Calculated properties

With optB86b-vdW, we obtain for PuPt2 in Fd-3m a computed VBM–CBM gap of 0.00 eV. Experimentally, it has a band gap of 0 eV (MgCu2 type, metallic, no gap).
With MACE-MPA-0 (machine-learned potential), we obtain for N5 Nb4 Ta1 in R-3m, #166 (at 4.5 GPa) a volume of 10.9 A^3/atom.
Calculations on LaScAl2O6 in P-3m1 (+1% uniaxial strain along [11-20]) with r²SCAN yield a mean lateral strain ε_lat of -0.344 %.
With PET-OMat-S (machine-learned potential), we obtain for As1 Si1 Ta1 in P3112, #151 a volume of 15.8 A^3/atom. Experiment gives As1 Si1 Ta1 (P4/nmm) a volume of 16.03 Å³/atom (diffraction).
With PET-MAD-S 1.6+D3(BJ) (machine-learned potential), we obtain for silver dicyanamide in Cmcm, #63 (remark: without LO-TO splitting) a maximum zone-center phonon frequency (no LO-TO splitting) of 2330 1/cm.
With HSEsol, we obtain for C4 Nb1 Ta7 in Pm, #6 a density of states N(E) averaged over approximately E_F ± 0.4 eV of 0.172 states/eV per atom.
Calculations on Al5N3As2 in I4/mmm with r²SCAN yield a R at 589 nm of 24.68 %, an Im(ñ) at 589 nm of 0.744 and a refractive index at a wavelength of 193 nm of 1.864.
Calculations on Hg2 Li1 Mg3 in P4/mmm, #123 with r2SCAN+D3(BJ) (remark: doubtful: it includes the strain energy of another functional's geometry) yield a ΔE_f of -0.22 eV atom⁻¹.
With LDA, we obtain for Ti2FePtCo2Al2 in P-4m2 a computed VBM–CBM gap of 0.00 eV.
Calculations on Au1 O3 Y1 in R-3c, #167 with GGA-PBEsol yield a ΔE_f of -1.65 eV atom⁻¹.
With MS2, we obtain for Pb1 Pd5 Sb1 in P4/mmm, #123 a density of states N(E) averaged over approximately E_F ± 0.2 eV of 0.415 states/eV per atom.
Calculations on Al1 Co4 Ti5 in P4/mmm, #123 (-3% biaxial strain in the (110) plane, other dimensions held) with PET-OMat-S (machine-learned potential) yield a ΔE vs. the undeformed cell of 27.57 meV per atom and an average in-plane stress (tensile positive) of -11.37 GPa.
With MACE-MPA-0 (machine-learned potential), we obtain for Gd6 O12 Ta1 in R-3, #148 a ΔE_f of -3.51 eV atom⁻¹.
With WC, we obtain for Al3 Hf2 Ti2 in P6/mmm, #191 (+1.5% uniaxial strain along [1-100]) a density of states N(E) averaged over approximately E_F ± 0.2 eV of 0.511 states/eV per atom.
Calculations on bismuth niobate in C2/c, #15 (+1.5% biaxial strain in the (010) plane) with HSE yield a computed lowest direct bandgap of 3.962 eV, a ΔE vs. the undeformed cell of 5.175 meV per atom and an average in-plane stress (tensile positive) of 4.300 GPa. Experiment gives BiNbO4 (P-1) an optical gap of 3.36 eV (at an unstated temperature, by diffuse reflectance, on a polycrystal).
With PET-OMat-S (machine-learned potential), we obtain for FePd6Cu in P4/mmm (remark: without LO-TO splitting) a maximum zone-center phonon frequency (no LO-TO splitting) of 215 1/cm.
Calculations on zinc metasilicate in R32, #155 (-1% biaxial strain in the (0001) plane) with GGA-PBEsol yield a ΔE vs. the undeformed cell of 3.168 meV per atom and an average in-plane stress (tensile positive) of -5.358 GPa.
With r²SCAN, we obtain for Au4 Ga3 Zr2 in C2/m, #12 a volume of 18.3 A^3/atom.
With GGA-PBEsol, we obtain for Cl6 Ga1 Pd1 in P-1, #2 a volume of 21.0 A^3/atom.
Calculations on Cd2HgSSe2 in Cmc21 with HSE yield a cell parameter a of 12.89 Å, a cell length b of 7.438 Å, a lattice constant c of 7.009 Å, a theoretical density of 6.080 g/cm3 and a mean distance to the closest neighbouring atom of 2.592 Å.
With HLE17, we obtain for C2 Ga1 In1 Lu2 O2 in P3m1, #156 a hole effective mass (harmonic mean over directions) of 0.640 m_e.
Calculations on Al3 As5 B1 In1 in Cm, #8 with vdW-DF yield an electron effective mass of 0.41 m_e.
With HSEsol+SOC, we obtain for Al2 Ga1 Zr1 in P4/mmm, #123 a bulk modulus K of 112 GPa.
Calculations on Nb1 Ni6 V1 in P-6m2, #187 with r²SCAN yield a ΔE_f of -0.22 eV atom⁻¹.
With GGA-PBEsol, we obtain for Cd2 Cu1 Sc1 Te4 in I-42m, #121 a Θ_D (elastic) of 150.5 K.
Calculations on BeAg2HfS4 in I-42m with PET-MAD-S 1.6 (machine-learned potential) yield a lowest q = 0 optical phonon frequency ν_opt (minus sign if imaginary) of 41.79 1/cm.
With vdW-DF2, we obtain for Mn1 Nb2 Zr1 in P4/mmm, #123 a volume of 18.5 A^3/atom.
Calculations on Mg2AuInS4 in Pmm2 with HSE yield a computed VBM–CBM gap of 1.10 eV.
Calculations on tristrontium aluminate in I4/mmm, #139 with SevenNet-0 (machine-learned potential) (remark: without LO-TO splitting) yield a maximum zone-center phonon frequency (no LO-TO splitting) of 703 1/cm.
With r2SCAN+rVV10, we obtain for wurtzite mercury telluride in P63mc, #186 a shear modulus (VRH average) of 12.58 GPa, a Young's modulus (Voigt–Reuss–Hill average) of 34.35 GPa, a second-order elastic constant C11 of 59.80 GPa, a second-order elastic constant C12 of 37.04 GPa, a second-order elastic constant C13 of 28.41 GPa and a second-order elastic constant C33 of 73.81 GPa. Measurements on HgTe (F-43m) find a shear modulus of 14.7 GPa and a Young's modulus of 39.4 GPa (290 K, Hill average from single-crystal stiffnesses).
With r²SCAN, we obtain for Br5 Cl1 Cs2 Sn1 in I4mm, #107 a second-order elastic constant C33 of 17.67 GPa, a second-order elastic constant C44 of 8.05 GPa, a ν_H of 0.263, a speed of sound (longitudinal, polycrystalline) of 2.181 km/s, an aggregate shear-wave velocity V_S of 1.238 km/s and a Θ_D (elastic) of 124.0 K.
Calculations on Al4 As3 Cd1 Sb1 Se1 in Pm, #6 (+0.75% biaxial strain in the (100) plane) with GGA-PBEsol yield a volume of 25.3 A^3/atom.